DFT results

Q: What does DFT (PBEsol) give for Ag2NaPS4 (I-42m, no. 121) (uniaxially strained by -2.4% along [001])?
A: The calculated lowest direct band-gap energy E_dir is 2.034 eV.

Q: What does DFT (PBEsol) give for Pb2SSe (P4/mmm, no. 123)?
A: The volume per atom is 27.1 Å³/atom.

Q: What does DFT (PBEsol) give for NbK3O8 (I-42m, no. 121)?
A: The CBM effective mass is 2.14 m₀.

Q: What does DFT (PBEsol) give for wurtzite SiGe (P63mc, no. 186) (remark: without LO-TO splitting)?
A: The highest optical phonon frequency at Γ is 404 cm-1.
Experimentally, Si0.5Ge0.5 (diamond-type random alloy, Fd-3m) has a highest zone-centre phonon of 490 cm⁻¹ (film, 300 K, Raman scattering).

Q: What does DFT-LDA give for Co3Fe (Pm-3m, no. 221)?
A: The density of states within about 0.2 eV of the Fermi energy is 1.883 states/eV per atom, the mean Fermi velocity ⟨vF⟩ is 2.137 10⁵ m/s, the DOS spin polarization near EF is 20.88 % and the maximum local spin moment is 1.940 μ_B.

Q: What does PET-OMAD-S (machine-learned potential) give for Al6TaTi (Cmmm, no. 65)?
A: The K0 is 113 GPa.

Task: estimate the r2SCAN meta-GGA result for CdRbF3 (Pm-3m, no. 221) (-2.25% equibiaxial strain in (110), other strain components zero) (remark: doubtful).
Answer: directionally averaged hole effective mass (harmonic mean) 0.990 m₀

Q: What does LAK give for tetragonal perovskite RuSrO3 (I4/mcm, no. 140)?
A: The density of states within about 0.2 eV of the Fermi energy is 0.263 states/eV per atom, the DOS spin polarization near EF is -82.92 % and the maximum local spin moment is 1.457 μ_B.
Experimentally, RuSrO3 (perovskite, Pnma) has an ordered moment of 1.4 μB (for Ru, neutron diffraction).

Task: estimate the HSE06@PBE result for MoWO6 (Pmma, no. 51) (ordered, space group Pmma, 67% unlike pairs).
Answer: calculated VBM–CBM gap 1.84 eV

Q: What does DFT (PBEsol) give for Mn2CoCuSb2 (P-4m2) (-1.5% biaxial strain in the (100) plane)?
A: The magnetization M is 1.33 Bohr magnetons per atom.

Q: What does revPBE give for Si2CGe (R3m, no. 160) (uniaxially strained by -0.75% along [11-20])?
A: The density of states within about 0.2 eV of the Fermi energy is 0.211 states/eV per atom.

Q: What does r2SCAN meta-GGA give for nickeline (NiAs) (P63/mmc, no. 194) (initialized in the P63/mmc phase)?
A: The density of states within about 0.2 eV of the Fermi energy is 0.485 states/eV per atom and the mean Fermi velocity ⟨vF⟩ is 5.999 10⁵ m/s.

Task: estimate the MACE-MPA-0 (machine-learned potential) result for TaScBa2O6 (Pmm2, no. 25) (-3% equibiaxial strain in (010), other strain components zero).
Answer: elastic strain energy 30.85 meV/atom and avg. in-plane stress (+ = tension) -12.72 GPa

Q: What does PET-OMat-S+D3(BJ) (machine-learned potential) give for Mo2Se3Te (P-6m2, no. 187) (ordered, space group P3m1, 15% unlike pairs)?
A: The arithmetic mean of the Voigt and Reuss shear moduli is 32.57 GPa, the E_Hill is 80.96 GPa, the Γ-point frequency of the computational cell's topmost phonon branch is 342.1 cm-1, the configurational energy relative to the ordered P3m1 structure containing 6% unlike pairs is 0.010 meV/atom and the VRH Poisson's ratio is 0.243.

Task: estimate the GW (G0W0 from PBE) result for ZnCdSSe (Pmm2, no. 25) (at a pressure of 0.5 GPa).
Answer: calculated VBM–CBM gap 1.84 eV
In the lab, Cd0.5Zn0.5S0.5Se0.5 (wurtzite, P63mc) shows a band gap of 2.45 eV (film, 300 K, optical transmission).

Q: What does r2SCAN meta-GGA give for Al2AsSb (P4/mmm, no. 123)?
A: The volume per atom is 21.0 Å³/atom.

Task: estimate the DFT (PBEsol) result for SnAl2CaO6 (R32, no. 155) (at a pressure of 15 GPa).
Answer: volume per atom 9.4 Å³/atom

Q: What does MACE-MPA-0 (machine-learned potential) give for PtZrSi (Pnma, no. 62) (+1.8% shear deformation between [001] and [010]) (remark: without LO-TO splitting)?
A: The highest optical phonon frequency at Γ is 339 cm-1.

Q: What does DFT (PBEsol) give for VTiTa2C4 (P2/m, no. 10) (ε_biax = +3% in the (001) plane)?
A: The distance from C to its farthest first-shell neighbor is 2.228 Å and the strain perpendicular to the (001) plane is -1.831 %.

Task: estimate the SevenNet-0 (machine-learned potential) result for In4ZnHgO8 (F-43m, no. 216).
Answer: wavenumber of the lowest-lying optical phonon at the Brillouin zone centre (negative if imaginary) 66.33 cm-1

Q: What does DFT (PBE) give for Mn2Lu3C6 (P63/m, no. 176)?
A: The heat of formation is -0.29 eV per atom.

Q: What does MACE-MPA-0 (machine-learned potential) give for Bi2TeO6 (Cmce, no. 64)?
A: The volume per atom is 14.2 Å³/atom.

Q: What does GFN1-xTB (tight binding) give for B2PN (P-4m2, no. 115) (-2.4% equibiaxial strain in (001), other strain components zero) (remark: without LO-TO splitting)?
A: The highest optical phonon frequency at Γ is 938 cm-1.

Task: estimate the DFT (PBEsol) result for Te (P3121, no. 152) (at a pressure of 4 GPa).
Answer: calculated VBM–CBM gap 0.00 eV
In the lab, Te (P3121) at ambient pressure shows a band gap of 0.32 eV (298 K).